Computed values

Crystal; Symmetry; System; Theory; V/N [Å³/atom]; expt.
Cl3Mg2S2; P-1; -; r²SCAN; 26.7; -
tantalum iron boride (TaFeB); P-62m; -; r²SCAN; 11.0; -
AsSbSe2Te; P2_1/c; -; HSE06+D3; 26.3; -
Li-La-Ru-Pd compound Li3La3RuPd2; P-62m; -; BEEF-vdW; 22.5; -
BrC3Nb8P5STa; P3m1; -; r2SCAN+D4; 15.1; -
cesium rubidium tantalum oxide (Cs3RbTaO4); Ima2; -; r2SCAN+rVV10; 33.6; -
Pt2ZnGa; I4/mmm; -; r²SCAN; 14.4; -
CuAu7; I4/mmm; -; r²SCAN; 16.9; -
ZnNiO2; R-3m; -; r2SCAN+U; 9.4; -
SrSO4; Cmcm; -; HSE06; 14.7; SrSO4 (Pnma): volume = 12.83 Å³/atom (diffraction)
Ni48Si12CAs4; R-3m; no spin; r²SCAN; 10.6; -
Hf9Mo4Ge; P63/mmc; -; r²SCAN; 20.1; -
Au4Ge3P5; Pc; -; r²SCAN; 19.7; -
columbium; Pmma; -; r²SCAN; 18.1; Nb (Im-3m): volume = 17.98 Å³/atom (diffraction)
As17H9S19; P1; -; r2SCAN+rVV10; 22.5; -
calcium hafnium oxide (Ca2HfO3); P6_3/mmc; -; r²SCAN; 12.7; -